Computed values

[PET-OMAD-S (machine-learned potential)] Li₂AuGe in F4̄3m, no. 216, -0.8% uniaxial strain along [001]: ΔE vs. the undeformed cell = 0.071 meV/atom, σ (uniaxial, tension positive) = -0.213 GPa
[PBE] NaZnP in P4/nmm, no. 129, +3% uniaxial strain along [001], other dimensions held: σ (uniaxial, tension positive) = 1.869 GPa
[PBE] cotunnite-type SrH₂ in Pnma, no. 62, -2.4% biaxial strain in the (001) plane: directionally averaged hole effective mass (harmonic mean) = 2.845 m0, ΔE vs. the undeformed cell = 4.427 meV/atom, half-trace of the in-plane stress tensor (compression negative) = -1.916 GPa
[r2SCAN] Ge₅C₇ in Cm, no. 8, -1.5% biaxial strain in the (010) plane: near-Fermi-level density of states (DOS, window half-width ≈ 0.4 eV) = 0.128 states/eV per atom, ΔE vs. the undeformed cell = 1.773 meV/atom, half-trace of the in-plane stress tensor (compression negative) = -2.373 GPa
[LDA (VWN)] ordered PbS₀.₅Se₀.₅ in P4/nmm, no. 129, +0.75% shear strain between [100] and [001]: calculated band gap = 0.30 eV [expt.: unstrained PbS0.5Se0.5 (alloy, Fm-3m): band gap 0.33 eV (300 K)]
[Stillinger-Weber (force field)] MoSTe, sheet, +1% uniaxial strain along a shortest lattice vector: ΔE vs. the undeformed cell = 0.762 meV/atom, uniaxial stress as force per unit width (positive for tension) = 0.738 N/m
[r2SCAN] Zr₂WVO₈ in Cmmm, no. 65: density = 6.265 g/cm3, average distance from each atom to its closest neighbor = 1.977 Å, cell parameter a = 6.721 Å, unit cell dimension b = 6.797 Å, unit-cell edge length c = 6.327 Å, ⟨dNN⟩ (Zr site, 6-fold coordination) = 2.098 Å
[PBEsol+D3] In₃Al₃P₄As₂ in Cm, no. 8, +1.6% biaxial strain in the (010) plane, other dimensions held: directionally averaged hole effective mass (harmonic mean) = 0.231 m0
[HSE06@PBE] GeSi₅ in Imm2, no. 44, at 2 GPa: calculated band gap = 1.07 eV
[PBE] HfNbO₄ in P4̄m2, no. 115 (remark: doubtful: it includes the strain energy of another functional's geometry): E_f = -2.90 eV atom⁻¹
[r2SCAN] Sr2HfRuO6 in C2/m, +3% biaxial strain in the (001) plane: net magnetic moment μ = 0.20 μ_B/atom
[rev-vdW-DF2] Ti₃In in P6₃/mmc, no. 194, on the lattice of Ti3Al: calculated band gap = 0.00 eV
[PBEsol] Pd₂NiB₃ in Cmcm, no. 63, +2% uniaxial strain along [010]: V/N = 9.4 Å³ per atom
[PBEsol] Pt₂Ni₅ in R3̄m, no. 166, no spin: energy with respect to the ferromagnetically initialized state = 51.33 meV per Ni atom
[LDA] CuSe in P4/nmm, no. 129: lowest zone-center optical phonon frequency (negative if imaginary) = 107.9 cm⁻¹
[PBE+D4] epsilon-GaSe: V/N = 24.3 Å³ per atom [expt.: volume 24.14 Å³/atom (diffraction)]